Computed values

Within r²SCAN+rVV10, cubic barium zirconium oxide in Pm-3m is found to have a modulus of rigidity of 103 GPa and a Young's modulus of 256 GPa. Experimentally, it has a shear modulus of 103 GPa and a Young's modulus of 240.5 GPa (polycrystal, 96% dense, 298 K).
GaGe2Si4As in I-42m was studied in r²SCAN, where its modulus of rigidity equals 60 GPa and its Young's modulus equals 144 GPa.
Within r²SCAN, Gd2Zr2O7 in Fd-3m is found to have a modulus of rigidity of 95 GPa and a Young's modulus of 242 GPa. Measurements on Gd2Zr2O7 (Fd-3m) find a shear modulus of 80 GPa (powder) and a Young's modulus of 236 GPa (ultrasonic pulse-echo).
Within GGA-PBEsol, ScMoC2 in P63/mmc is found to have a modulus of rigidity of 115 GPa and a Young's modulus of 302 GPa.
Within r²SCAN, Sn4O7 in P21/c is found to have a modulus of rigidity of 49 GPa and a Young's modulus of 117 GPa.
Sr2AgCuO4 in C2/m was studied in r²SCAN+U, where its modulus of rigidity equals 39 GPa and its Young's modulus equals 103 GPa.
Within r²SCAN, gallium monophosphide in R3m is found to have a modulus of rigidity of 57 GPa and a Young's modulus of 141 GPa. When GaP (F-43m) is measured, the shear modulus is 56.5 GPa and the Young's modulus is 140 GPa.
Within r²SCAN, BaLaScZrO6 in C2/m is found to have a modulus of rigidity of 87 GPa and a Young's modulus of 222 GPa.
K2Au in I4/mcm was studied in r²SCAN, where its modulus of rigidity equals 6 GPa and its Young's modulus equals 16 GPa.
FeRh2O4 in I41/amd was studied in r²SCAN+U, where its modulus of rigidity equals 52 GPa and its Young's modulus equals 143 GPa.
FeSn2SbO8 in Immm was studied in r²SCAN+U, where its modulus of rigidity equals 100 GPa and its Young's modulus equals 259 GPa.
Within r²SCAN+rVV10, Cs2TiTe3 in Cmcm is found to have a modulus of rigidity of 6 GPa and a Young's modulus of 17 GPa.
Within r²SCAN, ScAl5N5 in P3m1 is found to have a modulus of rigidity of 120 GPa and a Young's modulus of 294 GPa.
Within r²SCAN+U, CdVO3 in P-1 is found to have a modulus of rigidity of 52 GPa and a Young's modulus of 140 GPa.
PdPb in P63/mmc was studied in r²SCAN, where its modulus of rigidity equals 24 GPa and its Young's modulus equals 65 GPa.
Within r²SCAN, Ga6ON5 in R3m is found to have a modulus of rigidity of 100 GPa and a Young's modulus of 255 GPa.
Within GGA-PBEsol, Au3Hg in Pm-3m is found to have a modulus of rigidity of 13 GPa and a Young's modulus of 38 GPa.
Within r²SCAN+rVV10, KIn2Sb2 in R-3m is found to have a modulus of rigidity of 13 GPa and a Young's modulus of 34 GPa.
Within r²SCAN+rVV10, Li2WSe4 in I-4 is found to have a modulus of rigidity of 9 GPa and a Young's modulus of 23 GPa.
Within r²SCAN, BeCN2 in Cmc21 is found to have a modulus of rigidity of 100 GPa and a Young's modulus of 256 GPa.
Within r²SCAN+rVV10, Sr8BiSb3Se2 in C2 is found to have a modulus of rigidity of 21 GPa and a Young's modulus of 53 GPa.
CuCdPt2O6 in Cmmm was studied in r²SCAN+rVV10, where its modulus of rigidity equals 63 GPa and its Young's modulus equals 172 GPa.
Tb3O4F in R-3m was studied in r²SCAN, where its modulus of rigidity equals 58.9 GPa and its Young's modulus equals 157 GPa.
SrPbNdCoTi2O9 in P3c1 was studied in r²SCAN+rVV10, where its modulus of rigidity equals 95 GPa and its Young's modulus equals 247 GPa.